We ran r2SCAN on CdPbF6 in R-3 (at 6 GPa) and found that its calculated band gap E_g is 3.08 eV. We ran PBEsol on the cesium scandium selenide CsScSe2 in No. 15 and found that its mean high-frequency relative permittivity is 4.144, its isotropically averaged refractive index n(λ → ∞) is 2.036 and its lowest q = 0 optical phonon frequency ν_opt (minus sign if imaginary) is 12.12 cm-1. When ScAlO3 (scandium aluminate) in No. 148 is calculated with PBEsol, the mean atomic volume is 9.7 Å3/atom. In the lab, ScAlO3 (Pnma) shows a volume of 9.30 Å³/atom (293 K, diffraction). When Ni4SnSiO8 in No. 216 (up-up-down-down antiferromagnetic order) is calculated with PBEsol+SOC, the max. atomic spin moment m_s is 1.521 μ_B, the highest atom-resolved orbital moment m_L in absolute value is 0.137 μ_B and the energy relative to the FM-initialized state is 12.47 meV per Ni atom. We ran r2SCAN on the barium magnesium nickel phosphide BaMgNi5P2 in No. 123 (under uniaxial strain of +1% in the [110] direction) and found that its lattice parameter a is 3.963 Å, its c lattice constant is 8.880 Å, its ρ_calc is 6.158 g/cm^3, its average nearest-neighbor distance ⟨d_NN⟩ is 2.377 Å, its shortest bond length from Ba to its first coordination sphere is 3.404 Å and its largest Ba–ligand distance in the first coordination shell is 3.459 Å. We ran PBEsol+DMFT on NiCu4Al2 intermetallic in No. 166 (uniaxially strained by +2.4% along [11-20], zero transverse strain) and found that its largest paramagnetic-state d-shell local moment at long times is 0.046 μ_B, its largest instantaneous d-shell magnetic moment is 0.948 μ_B and its effective mass enhancement is 1.071. When ZnAt2 in No. 186 is calculated with HSE06, the calculated minimum vertical band gap is 2.243 eV. When the cesium mercury thallium telluride CsHg2TlTe4 in No. 23 is calculated with r2SCAN, the ρ_calc is 6.120 g/cm^3, the average nearest-neighbor distance ⟨d_NN⟩ is 2.852 Å, the lattice parameter a is 7.431 Å, the b lattice parameter is 9.253 Å, the c lattice constant is 9.856 Å and the average of the 4 shortest interatomic distances from the Tl site is 2.889 Å. When HfNbCoSi2 in C2/m is calculated with optB86b-vdW, the density of electronic states g(E) within roughly 0.2 eV on either side of the Fermi level is 0.587 states/eV per atom. When C4H4N6S2 in C2/c (at 4 GPa) is calculated with r2SCAN+D3(BJ) (remark: doubtful: two programs disagree under rVV10), the CBM effective mass is 3.43 m0. When C6H3I3 in No. 19 (under 3 GPa) is calculated with PET-MAD-S 1.6+D3(BJ) (machine-learned potential) (remark: without LO-TO splitting), the highest Γ-point phonon frequency is 3224 cm-1. When CoNi7Si2Ge2 in No. 6 is calculated with r2SCAN, the lattice parameter a is 5.065 Å, the b lattice parameter is 3.700 Å, the c lattice constant is 7.102 Å, the ρ_calc is 8.374 g/cm^3, the average nearest-neighbor distance ⟨d_NN⟩ is 2.318 Å and the conventional-cell β is 90.38 degrees.